Calculated properties

ZnBiI (space group #63) by vdW-DF3-opt2 -> V/N 35.8 Å3/atom
SnHf₂S₂Se₄ (space group #5) by PET-OMat-S+D3(BJ) (machine-learned potential) -> V/N 24.1 Å3/atom
Zr₄AuCu (space group #65) by DFT (r2SCAN) -> V/N 20.3 Å3/atom
ZrSnS₂Se₂ (space group #12) by rVV10 -> V/N 24.7 Å3/atom
GaB3As3Bi (space group P3m1) by PET-OMAD-S (machine-learned potential) -> V/N 17.4 Å3/atom
ScZn₂ (space group #164) by WC -> V/N 16.0 Å3/atom
LaRhAs (space group #109), (001) in-plane biaxial strain of -2.25% by hybrid DFT (HSE06) -> V/N 21.3 Å3/atom [lab value: unstrained LaRhAs (I41md): volume = 21.84 Å³/atom (diffraction)]
Cu3Au-type Pt₃Sn, (001) in-plane biaxial strain of -2% by rev-vdW-DF2 -> V/N 16.6 Å3/atom [lab value: unstrained Pt3Sn (Pm-3m): volume = 16.00 Å³/atom (diffraction)]
NaLiAg₂HfS₄ (space group #111), (001) in-plane biaxial strain of -2% by DFT (r2SCAN) -> V/N 24.1 Å3/atom
Mg₄ZnSe₅ (space group #160), ε_[11̄00] = +3%, uniaxial by DFT (r2SCAN) -> V/N 25.8 Å3/atom
Mg₂Y₃Sc (space group #123), ε_[100] = -3%, uniaxial by hybrid DFT (HSE06) -> V/N 28.3 Å3/atom
MgZnO₂ (space group #115), external pressure of 1.5 GPa by rigid-ion Morse (force field) -> V/N 11.8 Å3/atom
SrZn₂P₂ (space group #164), external pressure of 3 GPa by PET-MAD-S 1.6 (machine-learned potential) -> V/N 19.6 Å3/atom
Hg₂Pb₅S₄Se₃ (space group #160) by DFT (PBEsol) -> V/N 25.1 Å3/atom
Ni₂Cu₂Al (space group #139), (001) in-plane biaxial strain of -2% by EAM (force field) -> V/N 12.7 Å3/atom
SrGaBS₄ (space group #125) by DFT (r2SCAN) -> V/N 22.7 Å3/atom
TaMo₂ (space group #129) by DFT (PBEsol) -> V/N 16.0 Å3/atom
Ag₂PbBr₄ (space group #12) by GFN1-xTB (tight binding) (remark: doubtful: it relaxed to a cell whose proportions differ from the given one's by over 8%) -> V/N 30.2 Å3/atom
Ti₂RuAl₃ (space group #156) by AM05 -> V/N 15.6 Å3/atom
Y₂IrSi (space group #38), ε_[001] = +1%, uniaxial by DFT (PBEsol) -> V/N 21.3 Å3/atom
WMoSiGe₃ (space group #38) by DFT (r2SCAN) -> V/N 14.6 Å3/atom
chalcopyrite MgSiP₂ by DFT-LDA -> V/N 20.3 Å3/atom [lab value: volume = 20.65 Å³/atom (diffraction)]
Tl₂MoO₂S₂ (space group #15) by HSE12s -> V/N 25.8 Å3/atom
TaPt₂S₃Se₃ (space group #156), ε_[11̄00] = -0.8%, uniaxial by HSE06+D3(BJ) -> V/N 18.9 Å3/atom
V₃Cr₅ (space group #123) by AM05 -> V/N 11.7 Å3/atom
InGa₆As₅Sb₂ (space group #44) by DFT (r2SCAN) -> V/N 25.2 Å3/atom
SiGeTe₂I₂ (space group #2) by r2SCAN+rVV10 -> V/N 35.9 Å3/atom
Sc₃CoIn₂ (space group #123) by hybrid DFT (HSE06) -> V/N 20.5 Å3/atom
Cu₃Al₃SeS₅ (space group #157) by hybrid DFT (HSE06) -> V/N 19.4 Å3/atom
AgMg₂GaO₄ (space group #121) by DFT (r2SCAN) -> V/N 12.6 Å3/atom
hexagonal antiperovskite Ba₃NSb by PET-OMAD-S+D3(BJ) (machine-learned potential) -> V/N 30.2 Å3/atom
RbAg3Te2 (space group P-3m1), -0.8% biaxial strain in the (0001) plane by r2SCAN+D4 -> V/N 35.2 Å3/atom [lab value: unstrained RbAg3Te2 (C2/m): volume = 28.47 Å³/atom (diffraction)]